| Compound | Space group | Case | Method | Remark | Result | experimental value |
|---|---|---|---|---|---|---|
| ordered In₀.₁₂₅Ga₀.₆₂₅Al₀.₂₅S | #156 | using the InGa₅Al₂Se₈ cell parameters | PBE0@PBE | - | theoretical minimum direct energy gap 2.164 eV | - |
| ordered Cd₀.₇₅Zn₀.₂₅Se | #156 | - | PET-OMat-S (machine-learned potential) | - | formation energy from the elements -0.63 eV/atom | - |
| bismuth sulfide | - | 2D sheet | DFT-PBE | - | mean distance to the closest neighbouring atom 2.796 Å; thickness t measured between outermost atomic centres 6.640 Å; cell parameter a 4.049 Å; average distance from the S site to its first coordination shell 2.873 Å | - |
| FeSi-type cobalt monosilicide | - | - | PET-OMat-S+D3(BJ) (machine-learned potential) | - | lowest Γ-point phonon frequency excluding acoustic modes (imaginary reported as negative) 199.6 1/cm | - |
| GaWN2 | P63/mmc | - | SevenNet-l3i5 (machine-learned potential) | - | bulk modulus B_0 450 GPa | - |
| As | Pm-3m | - | WC | - | mean atomic volume 20.3 Å3/atom | As (R-3m): volume = 21.52 Å³/atom (299 K, diffraction) |
| ordered Cd₀.₅Zn₀.₅O | #160 | - | PBEsol0 | - | theoretical energy gap 1.93 eV | - |
| gold dioxide | #136 | - | rVV10 | doubtful | D_calc 10.21 g/cm3 | - |
| ordered Mo₀.₅W₀.₅Te₂ | - | 2D sheet | r2SCAN+rVV10 | - | theoretical energy gap 1.29 eV | - |
| Ge₂MgN₄Sn | #8 | - | DFT-PBEsol | - | mean atomic volume 13.3 Å3/atom | - |
| hcp Ru | P63/mmc | - | DFT-PBEsol | - | bulk modulus B_0 346 GPa | bulk modulus = 327.1 GPa |
| La2FeAlO6 | P4/mmm | at 6 GPa | WC | doubtful | net magnetization 0.25 μB per atom | - |
| ordered Ga₀.₆Al₀.₄N | #160 | (0001) in-plane biaxial strain of +1.5% | DFT-PBEsol | - | theoretical energy gap 2.20 eV | Ga0.6Al0.4N (alloy, wurtzite, P63mc): band gap = 4.22 eV (film, 295 K, optical transmission) |
| CrNbS4 | Cmmm | - | DFT-PBEsol | - | formation energy from the elements -0.76 eV/atom | - |
| α-C₂SiTi₃ | - | (0001) in-plane biaxial strain of +3% | DFT-PBE | - | mean atomic volume 12.6 Å3/atom | unstrained C2SiTi3 (P63/mmc): volume = 11.89 Å³/atom (diffraction) |
| Al₃B₅Sb₈ | #156 | - | r2SCAN+rVV10 | - | electronic DOS in a window of about ±0.4 eV centered on the Fermi energy 0.349 states/eV per atom | - |